Simulation summary

compound; space group; system; theory; average volume per atom [Å3/atom]; experiment
LaIn₂BiTe₂S₂; P2/m; -; DFT (PBEsol); 31.0; -
KLiS; P6₃/mmc; -; r2SCAN meta-GGA; 22.7; -
Sn₂CuIn; P4/mmm; -; HSE06 hybrid DFT; 23.1; -
MgVO₃; Cmcm; under biaxial strain of +0.8% in the (100) plane; HISS; 13.9; unstrained MgVO3 (Cmmm): volume = 13.88 Å³/atom (diffraction)
Al₂BP₂As; P3m1; under biaxial strain of +0.5% in the (0001) plane; DFT-LDA; 18.1; -
BaInSnH; P3m1; -; r2SCAN meta-GGA; 26.9; -
Mg₃HgSe₂Te₂; R3m; -; DFT (PBEsol); 30.0; -
Ag₃HfF₇; Cm; -; LC-ωPBE; 15.8; -
ordered GaP₀.₆Sb₀.₄; R3m; -; optB88-vdW; 24.8; -
TiRh₃; Pm3̄m; -; AM05; 13.6; volume = 13.96 Å³/atom (diffraction)
TaPd₂; Cmcm; -; DFT-LDA; 15.2; TaPd2 (Immm): volume = 15.36 Å³/atom (diffraction)
CsLuO₂; R3̄m; -; PET-MAD-S 1.6 (machine-learned potential); 17.6; -
Sr₂CoRuFe₂Si₄; C222; -; r²SCAN+rVV10; 16.9; -
Rb₂LaScS₄; P3̄m1; -; SCAN+rVV10; 27.2; -
CuSn; P6/mmm; -; PET-OMat-S (machine-learned potential); 19.7; CuSn (P63/mmc): volume = 19.33 Å³/atom (diffraction)
GaB₄As₃Sb₂; R3m; -; r2SCAN meta-GGA; 18.0; -
MgGa₂Te₃Se; P1; -; DFT-LDA; 29.1; -
TlSiTe₃; C2/m; -; r²SCAN+rVV10; 32.3; -
germanium disulphide; I4̄2d; -; r2SCAN meta-GGA; 24.1; volume = 22.88 Å³/atom (diffraction)
PdNi₂Sn₄; R3̄m; under 16 GPa; HSE06 hybrid DFT; 17.0; -
AuRhS₂; R3̄m; -; DFT-LDA; 18.2; -
strontium dioxide; C2/c; -; BEEF-vdW; 15.9; SrO2 (I4/mmm): volume = 13.76 Å³/atom (diffraction)
PtAu2Zn; P4/mmm; -; DFT (PBEsol); 15.6; -
ordered Al₂Se₁.₅S₁.₅; Cm; under uniaxial strain of +1% in the [001] direction; PET-OMAD-S+D3(BJ) (machine-learned potential); 20.0; -